chalcostibite CuSbS2 (Pnma), +1.2% uniaxial strain along [100]
functional: GGA-PBEsol
lowest optical phonon at the zone centre (negative if imaginary): 31.81 cm⁻¹

tetragonal cesium rubidium telluride CsRbTe (P4/nmm), (001)-plane biaxial strain: +3%, cell clamped out of plane
functional: PBEsol+D3(BJ)-ATM
energy relative to the unstrained cell: 8.247 meV/atom
mean in-plane stress, positive in tension: 0.829 GPa

monoclinic scandium niobium oxide Sc<sub>2</sub>Nb<sub>2</sub>O<sub>7</sub> (C2/m)
functional: HSE
volume: 13.6 Å³/atom

rhombohedral Eu-Cu-Zn compound Eu<sub>2</sub>CuZn (R3m)
functional: r2SCAN+D3(BJ)
longitudinal speed of sound in a polycrystal: 2.260 km/s
transverse speed of sound in a polycrystal: 0.887 km/s
elastic Debye temperature: 99.67 K

tetragonal gallium aluminum nitride Ga<sub>3</sub>AlN<sub>4</sub> (I-42m)
functional: HSE
theoretical smallest direct gap: 3.625 eV
expt.: Ga3AlN4 (alloy, P63mc): band gap = 3.95 eV (film, 106 nm, 300 K, spectroscopic ellipsometry)

LaO2 (I41/amd)
functional: PET-OMat-S (machine-learned potential)
energy relative to the Immm structure: 355.3 meV/atom

monoclinic PbSnTeSe (P2<sub>1</sub>/m)
functional: r²SCAN
lowest optical phonon at the zone centre (negative if imaginary): -31.10 cm⁻¹

tetragonal V-Ru-Mo compound V<sub>6</sub>RuMo (P4/mmm)
functional: GGA-PBEsol
theoretical band gap: 0.00 eV

orthorhombic CuMgO2 (Cmme), -1.5% [010] uniaxial strain
functional: SevenNet-0 (machine-learned potential)
lowest optical phonon at the zone centre (negative if imaginary): 112.1 cm⁻¹

hexagonal Mo<sub>6</sub>Ge<sub>2</sub>P (P-62m)
functional: PET-OMat-S (machine-learned potential)
remark: without LO-TO splitting
top optical phonon: 440 cm-1

cubic Rh-Sn-Pb compound Rh<sub>4</sub>Sn<sub>7</sub>Pb (P-43m)
functional: r²SCAN
density: 9.259 g/cm³
mean distance to the nearest neighbour: 2.737 Å
lattice constant a: 6.383 Å
mean distance from Sn to its 4 nearest neighbours: 2.753 Å
mean distance from Pb to its 4 nearest neighbours: 2.844 Å

Ti2AlC MAX phase (P63/mmc)
functional: GGA-PBEsol
phonon-limited resistivity at 300 K: 11.2 μΩ cm
expt.: resistivity = 36 μΩ cm (295 K)